Task: estimate the r2SCAN+rVV10 result for Ba3ZrSn2O9 in Pmmm (on the lattice of Ba3ZrTi2O9) (remark: doubtful).
Answer: hole effective mass (harmonic mean over directions) 1.167 m_0

Q: What does PBE give for ordered Mg0.125Zn0.875O in Pm?
A: The volume is 12 Å^3/atom.

Task: estimate the PBE+U result for Fe5ZnO8 in Cm.
Answer: volume 11 Å^3/atom

Task: estimate the PBE result for AuCuCd2Pb2 in F222.
Answer: volumetric mass density 10.81 g cm⁻³ and avg. NN distance r_NN 2.902 angstrom

Task: estimate the r2SCAN result for δ3-molybdenum mononitride (+1.6% biaxial strain in the (0001) plane, other dimensions held).
Answer: avg. NN distance r_NN 2.156 angstrom, shortest Mo nearest-neighbour distance 2.145 angstrom and d_max from Mo to its first coordination shell 2.246 angstrom

Task: estimate the PBEsol result for rubidium triiodide in I4/mmm (remark: doubtful).
Answer: electronic density of states near the Fermi level (within about 0.2 eV) 0.746 states/eV per atom

Task: estimate the PBEsol result for Hg3Bi in Fm-3m.
Answer: E_f 0.1 eV/atom

Task: estimate the r2SCAN result for HfNb2N3 in I4/mmm.
Answer: electronic density of states near the Fermi level (within about 0.2 eV) 0.314 states/eV per atom

Q: What does r2SCAN+rVV10 give for Mn2AsCl in P3m1 (remark: not the ground state; doubtful: it includes the strain energy of another functional's geometry)?
A: The E_f is -0.5 eV/atom.

Q: What does LDA give for ordered Mg0.5Zn0.5F2 in Cmmm?
A: The electron effective mass m* is 0.48 m_0.

Task: estimate the PBEsol result for DyLaNi2C4 in Amm2 (-1.2% biaxial strain in the (001) plane).
Answer: magnetic moment per atom 0.6 Bohr magnetons per atom

Q: What does PBEsol give for CdMnBi2 in P4/nmm?
A: The electronic density of states near the Fermi level (within about 0.2 eV) is 0.651 states/eV per atom and the largest on-site spin moment is 3.542 μB.

Q: What does PBEsol give for L10 NiCu (+4.5% biaxial strain in the (100) plane)?
A: The Fermi velocity averaged over the Fermi surface is 2.685 10⁵ m/s, the strain energy is 44.13 meV/atom and the mean in-plane normal stress in the tension-positive convention is 13.87 GPa.

Q: What does MACE-MPA-0 (machine-learned potential) give for Co2Ni3Si10 in I4/mmm (remark: without LO-TO splitting)?
A: The top zone-centre optical mode is 360 cm^-1.

Task: estimate the PBE result for a sheet of CdZnCl4 (+2.4% biaxial strain in its plane) (remark: without LO-TO splitting).
Answer: top zone-centre optical mode 233 cm^-1

Experimentally, Na3P (P63/mmc) has a bulk modulus of 26.5 GPa (hexagonal Na3As-type, powder, 300 K, XRD pressure-volume data).
Task: estimate the PBEsol result for Na3As-type sodium phosphide.
Answer: B_0 26 GPa

Q: What does PBE give for YAl3In2N6 in P3m1?
A: The volume is 11 Å^3/atom.

Experiment gives Mg0.5Zn0.5O (alloy) a band gap of 4.5 eV (film).
Q: What does PBE0@PBE give for MgZnO2 in R3m (+2% biaxial strain in the (10-10) plane)?
A: The theoretical bandgap energy is 3.9 eV.

In the lab, ScIr2 (Fd-3m) shows a formation enthalpy of -198.9 kJ/mol (powder, direct synthesis calorimetry).
Task: estimate the SevenNet-l3i5 (machine-learned potential) result for C15 ScIr2 in Fd-3m.
Answer: E_f -0.8 eV/atom

Task: estimate the PBEsol result for Cs3ZnCl5 in I4/mcm (+3% uniaxial strain along [110], other dimensions held) (remark: doubtful).
Answer: hole effective mass (harmonic mean over directions) 2.181 m_0

Q: What does HSE06@PBE give for cubic calcium hafnate (at 3 GPa)?
A: The theoretical direct gap E_g,dir is 5.947 eV.

Task: estimate the PBEsol result for ordered AlTa0.5Nb0.5S4 in C2 (-1.5% biaxial strain in the (001) plane).
Answer: theoretical direct gap E_g,dir 1.464 eV

Task: estimate the PBE result for RuIrAg2Al5 in Pmm2.
Answer: electronic density of states near the Fermi level (within about 0.2 eV) 0.679 states/eV per atom, spin polarization near the Fermi level -23.60 % and largest on-site spin moment 0.678 μB

Q: What does LDA give for ordered Ba0.5Sr0.5TiO3 in I4mm (+3% shear strain between [001] and [100])?
A: The hole effective mass (harmonic mean over directions) is 1.133 m_0.